Crystal  Symmetry  System  Theory  Remark  Result  expt.
Sc2AgGeN4  P-6m2  -  PET-MAD-S 1.6 (machine-learned potential)  -  lowest zone-centre optic mode frequency (negative when imaginary) 90.55 1/cm  -
B2NP  P3m1  -1% uniaxial deformation along [1-100]  GFN1-xTB (tight binding)  -  lowest zone-centre optic mode frequency (negative when imaginary) 266.9 1/cm  -
Cu2AgIn  F-43m  in the unit cell of Li2AgIn  PET-OMat-S (machine-learned potential)  -  lowest zone-centre optic mode frequency (negative when imaginary) 54.50 1/cm  -
ScIn2AlN4  P-42m  -  PBE  -  lowest zone-centre optic mode frequency (negative when imaginary) 117.1 1/cm; one-third of the trace of the high-frequency dielectric tensor 6.707; n_∞ (orientational average) 2.590  -
VSe2  -  nanosheet, in-plane ε_xx = ε_yy = +1.6%  SevenNet-0 (machine-learned potential)  not the ground state  lowest zone-centre optic mode frequency (negative when imaginary) 113.1 1/cm  -
NbAlB4  Pmmm  -  PET-OMat-S (machine-learned potential)  -  lowest zone-centre optic mode frequency (negative when imaginary) 174.9 1/cm  -
ordered CdTe0.75Se0.25  P-43m  -3% (111) biaxial strain  Stillinger-Weber (force field)  -  lowest zone-centre optic mode frequency (negative when imaginary) 74.36 1/cm  -
YAl3Sb4  Pmm2  -  PET-MAD-S 1.6 (machine-learned potential)  -  lowest zone-centre optic mode frequency (negative when imaginary) -137.1 1/cm  -
hcp Ag  -  -2% (0001) biaxial strain  SCC-DFTB (tight binding)  -  lowest zone-centre optic mode frequency (negative when imaginary) 38.82 1/cm  -
ordered Al0.75In0.25P  P-43m  +0.5% (001) biaxial strain  SevenNet-l3i5 (machine-learned potential)  -  lowest zone-centre optic mode frequency (negative when imaginary) 101.4 1/cm  -
MoSSe  P-3m1  -  LDA  -  lowest zone-centre optic mode frequency (negative when imaginary) 31.70 1/cm  -
L12 MgAg3  Pm-3m  +1% biaxial strain in the (001) plane  MACE-MPA-0 (machine-learned potential)  -  lowest zone-centre optic mode frequency (negative when imaginary) 87.89 1/cm  -
α-quartz GeO2  -  -  PBE  -  lowest zone-centre optic mode frequency (negative when imaginary) 110.5 1/cm; one-third of the trace of the high-frequency dielectric tensor 3.125; n_∞ (orientational average) 1.768; Δn (n_e − n_o) 0.031  refractive index = 1.735 (quartz), size of the birefringence = 0.04 (hexagonal); GeO2 (P42/mnm): electronic permittivity = 4.4 (along c)
SnSi5C3Ge3  P3m1  -  PET-MAD-S 1.6 (machine-learned potential)  -  lowest zone-centre optic mode frequency (negative when imaginary) 45.75 1/cm  -
Pb2ZrTiO6  Amm2  -  PBE  -  lowest zone-centre optic mode frequency (negative when imaginary) 26.14 1/cm; one-third of the trace of the high-frequency dielectric tensor 6.262; n_∞ (orientational average) 2.502  PbZr0.5Ti0.5O3 (alloy, P4mm): refractive index = 2.54 (film, ellipsometry at 633 nm); PbZr0.5Ti0.5O3 (perovskite, P4mm): electronic permittivity = 5.64 (film, spectroscopic ellipsometry)
La3TiAl2O9  Cmmm  -  MACE-MPA-0 (machine-learned potential)  -  lowest zone-centre optic mode frequency (negative when imaginary) 68.02 1/cm  -
TiV  Cmmm  -  PBE  -  lowest zone-centre optic mode frequency (negative when imaginary) -69.92 1/cm  -
Rb2NiTe2  Immm  +4.5% shear, axes [100] and [010]  PET-MAD-S 1.6 (machine-learned potential)  -  lowest zone-centre optic mode frequency (negative when imaginary) 40.79 1/cm  -
ordered PbTe0.5S0.5  R-3m  +3% (0001) biaxial strain  r2SCAN  -  lowest zone-centre optic mode frequency (negative when imaginary) -53.19 1/cm  -
InB2Sb2As  Imm2  -  PET-OMat-S (machine-learned potential)  -  lowest zone-centre optic mode frequency (negative when imaginary) 68.73 1/cm  -
VHfCN  R3m  -  PET-OMat-S (machine-learned potential)  -  lowest zone-centre optic mode frequency (negative when imaginary) 137.7 1/cm  -
L10 FePd  P4/mmm  2.5 GPa  PBEsol  -  lowest zone-centre optic mode frequency (negative when imaginary) 179.5 1/cm  -
wurtzite ZnS  -  -  LDA  -  lowest zone-centre optic mode frequency (negative when imaginary) 63.55 1/cm  -
Ge2Si3O10  C2  -  rigid-ion Morse (force field)  -  lowest zone-centre optic mode frequency (negative when imaginary) 38.55 1/cm  -
CuCoAl2  I4/mmm  -  PET-OMat-S (machine-learned potential)  -  lowest zone-centre optic mode frequency (negative when imaginary) 130.5 1/cm  -
rhombohedral Sb  R-3m  -1.2% (0001) biaxial strain  PET-OMat-S (machine-learned potential)  -  lowest zone-centre optic mode frequency (negative when imaginary) 118.8 1/cm  -
AgSbSeTe  P3m1  (0001)-plane biaxial strain: +2%, cell clamped out of plane  MACE-MPA-0 (machine-learned potential)  -  lowest zone-centre optic mode frequency (negative when imaginary) 32.41 1/cm  -
Ta4Ti2N3  C2/m  -  MACE-MPA-0 (machine-learned potential)  -  lowest zone-centre optic mode frequency (negative when imaginary) 109.0 1/cm  -
TiSiO4  Pmma  -  SevenNet-l3i5 (machine-learned potential)  -  lowest zone-centre optic mode frequency (negative when imaginary) -72.58 1/cm  -
ordered Ba0.5Sr0.5O  P4/mmm  -  PBEsol  -  lowest zone-centre optic mode frequency (negative when imaginary) -83.64 1/cm; one-third of the trace of the high-frequency dielectric tensor 4.150  -
hcp In  P63/mmc  -  vdW-DF  -  lowest zone-centre optic mode frequency (negative when imaginary) 32.80 1/cm  -
ordered ZnS0.5Te0.5  R3m  +1.6% (0001) biaxial strain  Stillinger-Weber (force field)  -  lowest zone-centre optic mode frequency (negative when imaginary) 84.65 1/cm  -